DFT results

[r²SCAN] marcasite FeS₂ (Pnnm), (001) in-plane biaxial strain of +1.5%: maximum distance from S to its first-shell neighbors = 2.260 Å, out-of-plane strain normal to (001) = -0.662 %
[LDA] orthorhombic black P, -2.25% strain along the [100] axis, no transverse cell relaxation: lowest optical phonon frequency at Γ (imaginary shown as negative) = 107.1 cm^-1
[r²SCAN] GaScAl₂N₄ (Cm): computed band gap E_g = 2.41 eV
[PBEsol] KTlCu₂Br₄ (I222): average electronic part of the relative permittivity = 4.432, static refractive index n(0) averaged over directions = 2.105
[HSE06] hexagonal ZnTe (P6₃mc): atomic volume = 29.0 A^3/atom [experimental value: volume = 27.59 Å³/atom (diffraction)]
[SevenNet-0 (machine-learned potential)] Sc5YO9 (P31m): atomic volume = 11.7 A^3/atom
[SevenNet-0 (machine-learned potential)] Ba₃OTe₂ (P-3m1): formation enthalpy = -1.94 eV/atom
[HSE06+D3(BJ)] SnPtS₂Te₂ (P2/m): formation enthalpy = -0.44 eV/atom